{"compound": "CaO", "system": "+2% biaxial strain in the (001) plane", "method": "PBE", "volume [Å³/atom]": 14.6, "experimental value": "unstrained CaO (Fm-3m): volume 13.92 Å³/atom (300 K, diffraction)"}
{"compound": "LuGaAl₂O₆", "space_group": "R3", "method": "revPBE", "energy of formation [eV/atom]": -2.57}
{"compound": "Y₂ScInN₄", "space_group": "R3̄m", "method": "PBE", "bulk modulus [GPa]": 167}
{"compound": "wurtzite GaAs", "method": "PBEsol", "shear modulus (Hill average) [GPa]": 41.04, "Young's modulus (Hill average) [GPa]": 103.2, "elastic constant C11 [GPa]": 131.3, "elastic constant C12 [GPa]": 47.24, "elastic constant C13 [GPa]": 31.94, "experimental value": "GaAs (F-43m): Young's modulus 119 GPa (single crystal); GaAs (phase not stated): shear modulus 46.6 GPa (isotropic average)"}
{"compound": "RhPt₂", "space_group": "Immm", "method": "PET-OMat-S (machine-learned potential)", "energy of formation [eV/atom]": -0.02}
{"compound": "Pd2Co3", "space_group": "R-3m", "system": "+1.6% biaxial strain in the (001) plane, other dimensions held", "method": "PBEsol", "density of states within about 0.2 eV of the Fermi level [states/eV per atom]": 1.032, "spin polarisation near the Fermi level [%]": -70.15, "largest spin moment on one atom [μB]": 1.916, "mean in-plane stress, positive in tension [GPa]": 7.548}
{"compound": "Fe₃PtCo₄", "space_group": "P4/mmm", "method": "PBEsol", "density of states within about 0.2 eV of the Fermi level [states/eV per atom]": 0.751, "spin polarisation near the Fermi level [%]": -56.00, "largest spin moment on one atom [μB]": 2.737}
{"compound": "Ni4GeSi3", "space_group": "R3", "method": "PBE", "energy of formation [eV/atom]": -0.32}
{"compound": "ZnSe", "system": "-2% biaxial strain in the (001) plane", "method": "GW (G0W0 from PBE)", "calculated smallest direct gap [eV]": 2.379, "experimental value": "unstrained ZnSe (cubic, F-43m): band gap 2.67 eV (300 K)"}
{"compound": "AgLiNb₂O₆", "space_group": "R3", "system": "on the lattice of NaLiNb2O6", "method": "PBE", "calculated band gap [eV]": 2.21}
{"compound": "CaMgGe", "space_group": "F4̄3m", "method": "PBEsol", "lowest optical phonon at the zone centre (negative if imaginary) [cm⁻¹]": 209.0, "birefringence (extraordinary less ordinary index)": 0.000}
{"compound": "Li₃Te₄TaO₁₂", "space_group": "P1", "method": "HSE06", "calculated band gap [eV]": 4.23}